Simulation summary

## BeCdSe2 (I-42d), (110) surface, 8.0 Å film
LDA results
calculated minimum direct band gap: 2.134 eV

## YCuO3 (Pnma), (100) surface, 12.4 Å film
HSE12 results
calculated minimum direct band gap: 2.252 eV

## InSb₃STe₅ (Cm), isolated sheet, layer number N = 1
rVV10 results
calculated minimum direct band gap: 0.627 eV

## K2Mg2Si2O7 (P-31m), (10-10) surface, 4.4 Å film
HSE06 results
calculated minimum direct band gap: 4.529 eV

## Rb₂PoCl₆ (I4/m)
HSEsol results
calculated minimum direct band gap: 4.430 eV

## LiCl (P4₂/mnm)
PBEsol results
calculated minimum direct band gap: 5.826 eV
experiment: LiCl (Fm-3m): band gap = 9.4 eV

## CsZnAs (C2/m), (010) surface, 10.4 Å film
HSE06 results
calculated minimum direct band gap: 1.756 eV

## TlBeCl₃ (C2/m), (110) face, slab thickness = 13.5 Å
HSE06 results
calculated minimum direct band gap: 5.493 eV

## BiCa₂Na₃O₆ (Fddd)
HSE06 results
calculated minimum direct band gap: 3.456 eV

## CdCu₂GeSe₄ (Pmn2₁), (110) face, slab thickness = 10.4 Å
HISS results
calculated minimum direct band gap: 2.133 eV
experiment: bulk CdCu2GeSe4 (wurtz-stannite, Pmn21): band gap = 1.2 eV (300 K, direct)

## Ga₃P₂As (Cc), (010) face, slab thickness = 5.8 Å
HSE06 results
calculated minimum direct band gap: 1.336 eV

## YLuO₄ (Cm), (010) face, slab thickness = 7.3 Å
HSEsol+SOC results
calculated minimum direct band gap: 3.973 eV

## Ni₂CoNaO₆ (C2/m), (100) face, slab thickness = 9.3 Å
r2SCAN results
calculated minimum direct band gap: 0.357 eV

## InTlSe (C2/m), (100) face, slab thickness = 5.4 Å
HSE06 results
calculated minimum direct band gap: 1.706 eV

## SrGeF₆ (Fm3̄m), (110) face, slab thickness = 11.9 Å
HSE06 results
calculated minimum direct band gap: 7.058 eV

## K₂HSBr (P2₁/m)
r2SCAN results
calculated minimum direct band gap: 4.047 eV